Computed values

At the DFT-r2SCAN level, ordered Mg$_{0.2}$Zn$_{0.8}$O in #12 (-1.5% (001) biaxial strain) shows a unit cell dimension a of 9.828 Å, a b of 2.967 Å, a c-axis lattice parameter of 7.402 Å, a mass density of 6.402 g/cm3, an average nearest-neighbor distance of 2.095 Å and a shortest Zn nearest-neighbour distance of 2.101 Å.
At the PBE+D3(BJ) level, rhombohedral tungsten(IV) sulfide (-2.4% (0001) biaxial strain) shows a unit cell dimension a of 3.081 Å, a c-axis lattice parameter of 18.33 Å, a mass density of 8.197 g/cm3, an average nearest-neighbor distance of 2.393 Å, a shortest W nearest-neighbour distance of 2.393 Å and a longest W bond length in the first coordination shell of 2.394 Å. Measurements on unstrained WS2 (3R, R3m) find a density of 7.73 g/cm³. Measurements on unstrained WS2 (rhombohedral, R3m) find a = 3.162, c = 18.5 Å.
According to DFT-PBE, Li$_2$TiWO$_6$ in #146 (+1.2% uniaxial deformation along [0001]) has a unit cell dimension a of 5.096 Å, a c-axis lattice parameter of 13.88 Å, a mass density of 5.451 g/cm3, an average nearest-neighbor distance of 1.889 Å, a shortest O nearest-neighbour distance of 1.841 Å and a longest O bond length in the first coordination shell of 2.269 Å.
At the DFT-PBE level, HoCr2Mn4Sn6 in Cmm2 shows a unit cell dimension a of 5.417 Å, a b of 9.494 Å and a c-axis lattice parameter of 9.029 Å.
At the DFT-PBEsol level, SiO$_2$ (silicon(IV) oxide) in #15 (+1.6% uniaxial deformation along [001]) shows a unit cell dimension a of 8.829 Å, a b of 4.985 Å, a c-axis lattice parameter of 9.025 Å, a mass density of 2.164 g/cm3, an average nearest-neighbor distance of 1.616 Å and a shortest Si nearest-neighbour distance of 1.611 Å. As measured, unstrained SiO2 (amorphous, fused quartz) has a density of 2200 kg/m³ (298 K).
According to rev-vdW-DF2, β-tin(II) selenide in #63 (-2% uniaxial deformation along [100]) has a unit cell dimension a of 4.180 Å, a b of 11.77 Å, a c-axis lattice parameter of 4.322 Å, a mass density of 6.176 g/cm3, an average nearest-neighbor distance of 2.747 Å and a shortest Se nearest-neighbour distance of 2.747 Å. In experiments on unstrained SnSe (Pnma), the density is 6.179 g/cm³ (273 K).
According to DFT-PBE, Ba$_2$BiNbO$_6$ in #123 (at 6 GPa) has a unit cell dimension a of 4.266 Å, a c-axis lattice parameter of 8.508 Å, a mass density of 7.212 g/cm3, an average nearest-neighbor distance of 2.242 Å, a shortest Nb nearest-neighbour distance of 1.917 Å and a longest Nb bond length in the first coordination shell of 2.133 Å.
According to rVV10, α-GeSe in Pnma has a unit cell dimension a of 11.31 Å, a b of 3.952 Å, a c-axis lattice parameter of 4.484 Å, a mass density of 5.026 g/cm3, an average nearest-neighbor distance of 2.615 Å and a shortest Ge nearest-neighbour distance of 2.615 Å. In the lab, it shows a = 10.84 Å (orthorhombic layered alpha phase, powder, Pnma setting, X-ray diffraction reference card, on the paper's own axes) and a density of 5.52 g/cm³ (orthorhombic).